Computed values

formula	symmetry	system	experiment	method	remark	result
LaYAl2O6	R32, #155	+2.4% uniaxial strain along [11-20]	-	DFT (PBEsol)	doubtful: the cells may differ in a second way, such as a distortion that only some of them made, so their differences needn't come from the stated change	lowest zone-center optical phonon frequency (negative if imaginary) -86.41 cm⁻¹; average electronic part of the relative permittivity 4.511
fluorite-type CoSi2	Fm-3m	+1.5% uniaxial strain along [110]	-	DFT (PBE)	-	DOS near EF (about ±0.2 eV) 0.334 states/eV per atom; average band velocity magnitude at EF 7.527 10⁵ m/s
α-Mg	-	+1.5% biaxial strain in the (10-10) plane	unstrained Mg (hex, P63/mmc): band gap 0 eV (a metal, no gap)	DFT (PBE)	-	calculated E_gap 0.0 eV
GaAl2N3	P63mc, #186	-	-	MACE-MPA-0+D3(BJ) (machine-learned potential)	-	energy measured from that of the P3m1 ordering with an unlike-pair fraction of 17% 1.547 meV atom⁻¹
hcp Li	P63/mmc	+1.2% biaxial strain in the (11-20) plane	-	optB88-vdW	-	DOS near EF (about ±0.2 eV) 0.488 states/eV per atom; average band velocity magnitude at EF 7.977 10⁵ m/s; strain energy 0.489 meV atom⁻¹; average in-plane stress (tensile positive) 0.319 GPa
ordered Sn1.5Ge2.5C	Imm2, #44	+1.5% biaxial strain in the (001) plane	-	revPBE+D3(BJ)	doubtful: the k-mesh, or the interpolation on it, may be too coarse	DOS near EF (about ±0.2 eV) 0.175 states/eV per atom
PtSTe	P21/m	-	-	PBE+D3(BJ)	-	DOS near EF (about ±0.4 eV) 0.293 states/eV per atom
Li2MgTa2O7	I4/mmm, #139	-	-	HSE06@PBE	-	calculated direct band gap 4.623 eV
Pd3As	I-4, #82	-1% biaxial strain in the (001) plane	-	r2SCAN meta-GGA	-	DOS near EF (about ±0.4 eV) 0.410 states/eV per atom; strain energy 1.155 meV atom⁻¹; average in-plane stress (tensile positive) -1.206 GPa
K2PtCl6-type Rb2ZrCl6	-	-	-	SevenNet-0 (machine-learned potential)	-	E_form -2.0 eV atom⁻¹
ordered Mo0.25W0.75	Fm-3m, #225	-2% biaxial strain in the (001) plane	-	optB88-vdW	-	strain energy 23.20 meV atom⁻¹; average in-plane stress (tensile positive) -11.96 GPa
LiNbS3	R3c, #161	-	-	r2SCAN meta-GGA	-	calculated direct band gap 1.283 eV
ordered In0.5Ga0.5S	-	2D sheet, on the lattice of InGaSe2	-	r2SCAN+rVV10	doubtful	electron affinity 4.8 eV
MgP2SnS6	-	2D sheet, +0.8% biaxial strain in its plane	-	GLLB-SC	-	hole conductivity effective mass (directional harmonic mean) 0.928 m0
HgMn3S4	P-3m1	at 1.5 GPa	-	DFT (PBE)	-	net magnetic moment μ 0.2 Bohr magnetons per atom
CaBaHf2O6	Amm2, #38	-	-	DFT (PBE)	doubtful	hole conductivity effective mass (directional harmonic mean) 2.024 m0
Nb2Ti3N5	I4/mmm, #139	-	-	PET-OMat-S (machine-learned potential)	-	volume per atom 10 Å³/atom
Pt3NiAl4	R3, #146	+2.4% biaxial strain in the (0001) plane, other dimensions held	-	DFT (PBEsol)	doubtful	DOS near EF (about ±0.2 eV) 0.212 states/eV per atom
Nb2Se5	I4/mmm, #139	-	-	DFT (PBE)	doubtful: it includes the strain energy of another functional's geometry	E_form -0.3 eV atom⁻¹
MnSbTe3	C2/m, #12	-	-	rev-vdW-DF2	-	mean first-shell distance at the Sb site 2.957 angstrom
Sn2Si6C5Ge3	P3m1, #156	-	-	rev-vdW-DF2	-	volume per atom 15 Å³/atom
Pd3P2S8	P-3m1	+3% uniaxial strain along [1-100]	-	PBE+D3(BJ)	-	lowest zone-center optical phonon frequency (negative if imaginary) 77.79 cm⁻¹; average electronic part of the relative permittivity 7.138; long-wavelength refractive index n∞ averaged over polarisation directions 2.672
Hf2ZrNbO8	Pmm2	-1.2% biaxial strain in the (010) plane	-	PBEsol+SOC	-	calculated E_gap 0.0 eV
LuSe	Fm-3m	on the lattice of LuS	-	DFT (PBE)	-	mean nearest-neighbour (NN) spacing 2.689 angstrom; Se-site bond length averaged over the 6 nearest neighbours 2.689 angstrom
Ga3AlN4	P3m1	+1% biaxial strain in the (10-10) plane	-	DFT (PBEsol)	-	hole conductivity effective mass (directional harmonic mean) 0.505 m0; strain energy 2.685 meV atom⁻¹; average in-plane stress (tensile positive) 3.815 GPa
Na2CoGeO4	Pmn21, #31	no spin	-	WC	doubtful: it includes the strain energy of another functional's geometry	relative energy (reference: run with ferromagnetic initial moments) 1303 meV per Co atom
In2AlAs3	P-3m1, #164	-	-	PET-OMat-S (machine-learned potential)	-	Hill shear modulus 21.15 GPa; E_VRH 56.99 GPa; second-order elastic constant C11 89.97 GPa; second-order elastic constant C12 44.28 GPa; second-order elastic constant C13 50.73 GPa; second-order elastic constant C33 89.68 GPa
Pd2Si	Fm-3m, #225	-	Pd2Si (P-62m): volume 13.94 Å³/atom (diffraction)	PET-OMat-S (machine-learned potential)	-	volume per atom 16 Å³/atom
W2Ir3Co3	Amm2, #38	-	-	PET-OMat-S (machine-learned potential)	-	lowest zone-center optical phonon frequency (negative if imaginary) 96.16 cm⁻¹
zinc-blende InP	F-43m	+1.2% shear strain between [110] and [001]	-	Vashishta (force field)	-	lowest zone-center optical phonon frequency (negative if imaginary) 319.3 cm⁻¹
LaPrV2O6	P4/mmm, #123	-	-	DFT (PBE)	-	cell parameter a 3.884 angstrom; unit-cell parameter c 7.747 angstrom; calculated density 6.787 g/cc; mean nearest-neighbour (NN) spacing 2.098 angstrom
ordered Sn1.5Ge1.5As4	R-3m, #166	-	-	MACE-MPA-0 (machine-learned potential)	-	Hill shear modulus 10.53 GPa; E_VRH 29.62 GPa; second-order elastic constant C11 70.72 GPa; second-order elastic constant C12 46.87 GPa; second-order elastic constant C13 42.14 GPa; second-order elastic constant C33 74.06 GPa